DFT results

Crystal; Space group; Functional; V/N [Å³/atom]; experimental value
hexagonal Sr2BaSbN; P6_3/mmc, hexagonal; r2SCAN; 29.6; -
β-Li3N; P6_3/mmc, hexagonal; r2SCAN; 8.5; Li3N (P6/mmm): volume = 11.36 Å³/atom (diffraction)
tetragonal AlCuS2; P-42c, tetragonal; r2SCAN; 18.4; AlCuS2 (I-42d): volume = 18.38 Å³/atom (diffraction)
PtBeGe; F-43m; r2SCAN; 15.3; -
LiZnTiWO6; P-1; r²SCAN+rVV10; 10.3; -
orthorhombic PdScHo; Pnma, orthorhombic; r2SCAN; 22.4; -
antiperovskite BiMg3N; -; r²SCAN+rVV10; 16.9; -
rhombohedral NbGeAs3; R3m, rhombohedral; HSE06; 22.1; -
rhombohedral GaSi2As; R3m, rhombohedral; r2SCAN; 21.4; -
orthorhombic Cu6SrO4; Pbcn, orthorhombic; r²SCAN+U; 14.8; -
CaCu2O2; I41/amd; r2SCAN; 13.1; -
cubic VTiC2; Fd-3m, cubic; r2SCAN; 9.5; -
trigonal YAl2B2O9H3; P3, trigonal; r²SCAN+rVV10; 8.4; -
tetragonal Cu3TaPo4; P-42m, tetragonal; r2SCAN; 28.9; -
tetragonal Be2TeSe; P-4m2, tetragonal; HSE06; 19.6; -
Fe3Cu3Zn2; P4/mmm; r2SCAN; 12.1; -
triclinic CuBiS; P1, triclinic; r2SCAN; 23.9; -
hexagonal Pd3V; P6_3/mmc, hexagonal; r2SCAN; 14.5; Pd3V (I4/mmm): volume = 14.34 Å³/atom (diffraction)
monoclinic Re2Rb4O9; P2_1, monoclinic; r²SCAN0; 19.8; -
rhombohedral Ti2PbGeO6; R3, rhombohedral; r2SCAN; 14.8; -
triclinic RuAs4; P-1, triclinic; r²SCAN+rVV10; 18.9; -
monoclinic CdCuGe3As5; Cc, monoclinic; r²SCAN+rVV10; 23.0; -
Au3PS4; I-42m; HSE06; 21.2; -
AgScS2; I41/amd; r2SCAN; 19.7; -
monoclinic RhNa9Si6O18; Pc, monoclinic; r²SCAN+rVV10; 11.3; -
trigonal HfPd2S6; P3m1, trigonal; r²SCAN+rVV10; 19.9; -
cubic ZrSc3ON3; Pm-3m, cubic; PBEsol; 11.2; -
monoclinic MoW7Te16; Pm, monoclinic; HSE06; 28.6; -
orthorhombic Sc3ON; Fddd, orthorhombic; r2SCAN; 13.8; -
orthorhombic GaCu2Ca; Pna2_1, orthorhombic; r2SCAN; 17.2; -
orthorhombic Ga2SrO4; Pmmn, orthorhombic; r2SCAN; 12.7; Ga2SrO4 (P21/c): volume = 14.42 Å³/atom (diffraction)
Li3Y4MgSn4Bi4; Amm2; r²SCAN+rVV10; 25.9; -